DFT results

La2(SeO3)2(SeO4) (C2/c), temperature: 300 / DFT-HSE06 / lattice thermal conductivity along the most conductive direction at 300 K from the Boltzmann transport equation with HSE06 0.90 W/m-K / directionally averaged lattice thermal conductivity κL of the isotopically pure crystal at 300 K from the HSE06 phonon BTE 0.78 W/m-K / τ_4ph⁻¹/τ_tot⁻¹ for heat-carrying phonons at T = 300 K (HSE06, Boltzmann equation) 23.6 % / cutoff MFP giving half of the total lattice thermal conductivity at 300 K by the BTE with the HSE06 hybrid functional 3.6 nm / HSE06 lattice thermal conductivity in the a direction at 300 K from the phonon BTE 0.73 W/m-K / lattice thermal conductivity along the b axis at 300 K from the Boltzmann transport equation with HSE06 0.90 W/m-K
AuCdIn (R-3m) / DFT-r2SCAN / bulk modulus K 75 GPa
(100)-oriented Ca2BiTaO6 surface (P21) / DFT-r2SCAN / surface energy 1.01 J/m2
Ag2PbO2 (C2/c) / DFT-HSE06 / ΔHf -0.49 eV per atom
CuN3 (I41/amd) / DFT-HSE06 / theoretical minimum direct band gap 2.04 eV [expt.: CuN3 (I41/a): band gap = 4.17 eV]
CuPtSbS3 (P212121) / r2SCAN+rVV10 / magnetic moment per atom 0.00 μ_B/atom
LiSr4CeZn4P7 (R3m) / DFT-r2SCAN / mean atomic volume 22.2 Å3/atom
Zr4N3H (R3m) / DFT-r2SCAN / rigidity modulus 119 GPa / elastic modulus 303 GPa
Cs5NiO4 (P21/c) / r2SCAN+U / ΔHf -1.24 eV per atom
TlPbBi2NiNb3O13 (P1), temperature: 300 / Boltzmann equation in r2SCAN (remark: without scattering by spins) / average lattice thermal conductivity at 300 K from the Boltzmann transport equation with r2SCAN 1.56 W/m-K / minimum over directions of the lattice thermal conductivity κl at 300 K from r2SCAN Boltzmann transport 1.49 W/m-K / ratio of κL in the most conductive direction to that in the least conductive at 300 K (Boltzmann transport, r²SCAN) 1.08
(210)-oriented TaMo8Fe surface (P4/m) / DFT-r2SCAN / surface energy 3.12 J/m2
RaCu2O4 (Cmmm) / r2SCAN+U / r2SCAN+U phonon thermal conductivity in the a direction at 300 K from Boltzmann transport theory 24.74 W/m-K / b-axis lattice thermal conductivity κl at T = 300 K from Boltzmann transport theory at the r²SCAN+U level 3.63 W/m-K / phonon thermal conductivity in the c direction at 300 K from the BTE with r2SCAN+U force constants 4.79 W/m-K / r2SCAN+U Boltzmann-transport lattice thermal conductivity κl along the highest-κ direction at 300 K 24.74 W/m-K / r2SCAN+U BTE phonon MFP at 50% thermal conductivity accumulation at 300 K 14.3 nm / directionally averaged isotopically pure lattice thermal conductivity κ_lat at 300 K from the Boltzmann transport equation with r²SCAN+U 11.18 W/m-K
Eu2Cu9In8 (R-3m) / DFT-r2SCAN / bulk modulus K 86 GPa
MgSb2O (Pmna) / DFT-r2SCAN / ⟨ε2^inter⟩ (λ = 800–2500 nm) 55.0 / volume-normalized absorption cross-section of a small spherical particle in water, averaged over λ = 700–1350 nm 1.7 μm² per μm³ / volume-normalized absorption cross-section of a small spherical particle in water, averaged over λ = 400–700 nm 8.1 μm² per μm³
CaHf6TiCo6PtSb7As (R3m) / DFT-HSE06 / cutoff MFP giving half of the total lattice thermal conductivity at 300 K by the BTE with the HSE06 hybrid functional 38.0 nm / τ_4ph⁻¹/τ_tot⁻¹ for heat-carrying phonons at T = 300 K (HSE06, Boltzmann equation) 3.2 %
WMoTe4 (Cm), temperature: 300 / Boltzmann equation in r2SCAN+rVV10 / average lattice thermal conductivity at 300 K from the Boltzmann transport equation with r2SCAN 11.70 W/m-K / minimum over directions of the lattice thermal conductivity κl at 300 K from r2SCAN Boltzmann transport 2.03 W/m-K / ratio of κL in the most conductive direction to that in the least conductive at 300 K (Boltzmann transport, r²SCAN) 8.81 / mean phonon Γ/ω at 300 K (r2SCAN BTE) 0.38 %
GeSi4C5 (I-4) / DFT-r2SCAN / D_calc 3.83 g/cc / E_hull (compound itself excluded from the hull) 75 meV per atom / E_coh 6.23 eV per atom
NiCu7 (Fm-3m) / DFT-r2SCAN / D_calc 9.27 g/cc / E_hull (compound itself excluded from the hull) 6 meV per atom / E_coh 3.98 eV per atom / total DOS at the Fermi energy 0.30 per eV per atom
Ca13Zr2Ir2 (I4/mmm), wavelength: 633, thickness: 10 / r2SCAN, for the best-conducting or the mean polarisation (remark: above a zero of ε1 at 0.55 eV that is too damped to count) / ħω_p of the lowest plasmon (most conductive polarisation or polarisation average) 9.95 eV
BiBeSiBO6 (Pca21) / DFT-HSE06 / theoretical energy gap 4.55 eV
In7AlSb8 (F-43m) / r2SCAN+rVV10 / D_calc 5.52 g/cc / E_hull (compound itself excluded from the hull) 5 meV per atom / E_coh 2.99 eV per atom
In2AsP (P-4m2) / DFT-HSE06 / magnetic moment per atom 0.00 μ_B/atom
Ge2S3 (P63/mmc) / vdW-DF-cx / ΔHf -0.30 eV per atom
LaI3 (R-3c) / DFT-r2SCAN / magnetic moment per atom 0.00 μ_B/atom
LaLuO3 (Pnma) / DFT-HSE06 / theoretical energy gap 6.36 eV [expt.: optical gap = 5.6 eV (at an unstated temperature, on a single crystal)]
β-NiAl / DFT-r2SCAN / r2SCAN resistivity of a square wire of width 8 nm at 300 K 15.1 micro-ohm cm
MgAl(BO3)(CO3) (R3) / r2SCAN+rVV10 / rigidity modulus 92 GPa / elastic modulus 229 GPa
(011)-oriented NaScTi7O16 surface (Pmm2) / DFT-r2SCAN (remark: may be polar) / surface energy 0.53 J/m2
WIrB4 (Pmma) / time-dependent r2SCAN / main EELS peak energy (TDDFT) 26.6 eV
Ba3V2S8 (I-43d), temperature: 300 / Boltzmann equation in r2SCAN / average lattice thermal conductivity at 300 K from the Boltzmann transport equation with r2SCAN 0.37 W/m-K / minimum over directions of the lattice thermal conductivity κl at 300 K from r2SCAN Boltzmann transport 0.37 W/m-K / ratio of κL in the most conductive direction to that in the least conductive at 300 K (Boltzmann transport, r²SCAN) 1.00 / mean phonon Γ/ω (r2SCAN, 300 K) 4.0 % / wave-like tunneling fraction of the lattice thermal conductivity at 300 K calculated with r2SCAN 57 %
Mg2W3O8 (P63mc) / DFT-r2SCAN / mean atomic volume 11.0 Å3/atom
Rb4Ag3O2 (P321), wavelength: 633, thickness: 10 / r2SCAN+rVV10, from the optical spectrum / plasma frequency ωp of the free electrons 3.18 eV